First-principles data

[optB86b-vdW] face-centered cubic Sr: longitudinal acoustic velocity (vL) = 2.82 km/s, transverse sound velocity vt = 1.61 km/s, Debye temperature = 131 K; vs measured: longitudinal speed of sound = 2780 m/s (293 K), transverse speed of sound = 1520 m/s, or 1.52 km/s, Debye temperature = 147 K (low temperature)
[BEEF-vdW] monoclinic Cu2GeS3 (space group Cc): shear modulus (isotropic average) = 30.9 GPa, Young's modulus of a randomly oriented polycrystal = 79.7 GPa, effective isotropic Poisson ratio = 0.292, elastic stiffness constant C11 = 117 GPa, elastic stiffness constant C12 = 42.4 GPa, elastic stiffness constant C13 = 35.1 GPa
[MS2] alpha-SrSiO3 (space group C2/c, No. 15): volume = 15 Å³/atom; vs measured: volume = 14.92 Å³/atom (293 K, diffraction)
[revTPSS] 3R-ZrCl2 (space group R3m) (remark: it relaxed far from the starting structure): lattice parameter a = 3.382 Å, unit-cell edge length c = 24.474 Å; vs measured: a = 3.382, c = 19.378 Å (3-layer polytype, single crystal, single-crystal X-ray diffraction)
[r²SCAN0] orthorhombic Cr7C3: theoretical direct gap Eg^dir = 1.19 eV
[r²SCANh] calcium vanadium oxide (CaV2O6) (space group C2/m, No. 12): lattice parameter a = 10.121 Å, lattice parameter b = 3.631 Å, unit-cell edge length c = 7.109 Å, β = 103.41 °; vs measured: a = 10.049, b = 3.671, c = 7.033 Å (powder XRD, on the paper's own axes)
[PBE0] Nb-Co compound NbCo3 (space group P63mc, No. 186) (remark: in its own antiferromagnetic order): net magnetization = 0.0 μB per atom; vs measured: NbCo3 (C15, Fd-3m): saturation moment per atom = 0.128 μB
[PBE0] YbB6 (space group Pm-3m): theoretical band-gap energy = 0.5 eV; vs measured: band gap = 0.3 eV (approximate, B 2p to Yb 5d)
[PBE+D3] BaHo2ZnO5 (space group Pnma): electronic contribution to the dielectric constant = 4.55
[AM05] sillenite-type Bi12GeO20: shear modulus (isotropic average) = 30.8 GPa, Young's modulus of a randomly oriented polycrystal = 77.6 GPa, effective isotropic Poisson ratio = 0.258, elastic stiffness constant C11 = 112 GPa, elastic stiffness constant C12 = 24.2 GPa, elastic stiffness constant C13 = 24.2 GPa; vs measured: shear modulus = 32 GPa, Young's modulus = 82 GPa, Poisson's ratio = 0.28, C11 = 128 GPa (single crystal, constant electric field), C12 = 30.5 GPa (single crystal, 300 K)
[HSEsol] thorium silicide (ThSi2) (space group P6/mmm, No. 191): lattice parameter a = 4.082 Å, unit-cell edge length c = 4.133 Å; vs measured: a = 4.136, c = 4.126 Å (X-ray diffraction)
[PBE] L12 Mn3Ir: lattice parameter a = 3.686 Å; vs measured: a = 3.794 Å (γ', ordered Cu3Au type)
[PBEsol] zircon-type LuPO4 (space group I41/amd): volume = 11 Å³/atom; vs measured: volume = 11.44 Å³/atom (298 K, diffraction)
[r²SCAN with independent particles and HSE06's gap, where absorption reaches 1 per μm] hexagonal Pr2O3, r2SCAN-optimized structure (remark: by direct transitions alone, 0.59 eV above the indirect gap; 4f levels left out): theoretical Eg (optical) = 5.77 eV; vs measured: band gap = 3.8 eV (hexagonal)
[SCAN] rock-salt ZrN (space group Fm-3m): elastic stiffness constant C33 = 558 GPa, elastic stiffness constant C44 = 125 GPa, elastic stiffness constant C66 = 125 GPa; vs measured: C44 = 138 GPa (rock salt)
[HSE06+D3] FeCr2O4 (space group Fd-3m) (remark: D3 may have made this false): enthalpy of formation = -2.2 eV atom⁻¹; vs measured: formation enthalpy = -1458.6 kJ/mol (chromite, 298 K)